Calculated properties

| Crystal | Symmetry | System | Functional | Remark | Volume [Å³/atom] | measured |
|---|---|---|---|---|---|---|
| Sb<sub>4</sub>S<sub>3</sub> | R-3m | - | r2SCAN+D3(BJ) | - | 26.2 | - |
| Sn<sub>3</sub>Ti<sub>5</sub> | P6<sub>3</sub>/mcm | - | PBEsol | - | 18.5 | volume 19.13 Å³/atom (diffraction) |
| diniobium carbide | P-3m1 | +0.75% biaxial strain parallel to (10-10) | PBEsol | - | 13.9 | - |
| Co<sub>16</sub>RuFe | C2/m | - | PBEsol | - | 10.7 | - |
| Nb<sub>3</sub>Ti<sub>3</sub>Ge<sub>4</sub> | Amm2 | +2% biaxial strain parallel to (001) | SevenNet-l3i5 (machine-learned potential) | - | 17.1 | - |
| Sn<sub>2</sub>Pd<sub>7</sub>CuAu<sub>2</sub> | Cm | - | PBEsol | - | 15.5 | - |
| C<sub>12</sub>H<sub>16</sub>CdN<sub>2</sub>S<sub>8</sub> | C2/m | - | PET-OMAD-S+D3(BJ) (machine-learned potential) | - | 12.7 | - |
| platinum | - | uniaxial strain ∥ [001]: -1.2% | BLYP | - | 16.5 | unstrained Pt (Fm-3m): volume 15.08 Å³/atom (diffraction) |
| HfZrAl2N4 | R3m | - | r2SCAN | - | 10.2 | - |
| LiPt<sub>5</sub> | P4/mmm | - | HSE06 | - | 14.5 | - |
| Ru2Ir3Co | Amm2 | -1% uniaxial strain along [100] | PBEsol | - | 13.2 | - |
| Ni<sub>2</sub>Co<sub>4</sub>WMo | Cmmm | +1.2% biaxial strain parallel to (010) | r2SCAN+rVV10 | - | 11.4 | - |
| NiSr<sub>3</sub>O | Pm-3m | - | PET-OMat-S (machine-learned potential) | - | 26.7 | - |
| GaCo<sub>9</sub>Sc<sub>2</sub> | P4/mmm | - | LDA | doubtful | 11.2 | - |
| ZrHf<sub>2</sub>SiC<sub>4</sub> | P3m1 | P3m1-type order, 10% pairs of dissimilar atoms | PBEsol | - | 14.4 | - |
| Sn3GeSe8 | P-3m1 | - | LDA | - | 24.1 | - |
| IrYGe<sub>2</sub> | Cmcm | pressurized to 3 GPa | r2SCAN | - | 18.9 | - |
| Cd<sub>6</sub>S<sub>3</sub>SeTe<sub>2</sub> | Cm | - | PET-MAD-S 1.6 (machine-learned potential) | - | 29.0 | - |
| Cd<sub>4</sub>MgS<sub>4</sub>Te | R3m | uniaxial strain ∥ [0001]: +1.2% | HISS | - | 26.4 | - |
| W<sub>8</sub>Nb | I4/mmm | - | PBEsol | - | 15.9 | - |
| MoZr<sub>4</sub>N<sub>4</sub> | I4/m | +0.75% biaxial strain parallel to (001) | PET-MAD-S 1.6 (machine-learned potential) | - | 13.0 | - |
| VAuF<sub>6</sub> | R-3 | - | MACE-MPA-0 (machine-learned potential) | - | 16.4 | - |
| Rh<sub>3</sub>Pu | Pm-3m | - | MS-B86bl | - | 15.3 | volume 16.51 Å³/atom (diffraction) |
| SnPb<sub>4</sub>Se<sub>2</sub>Te<sub>3</sub> | R3m | - | HSE06 | - | 31.9 | - |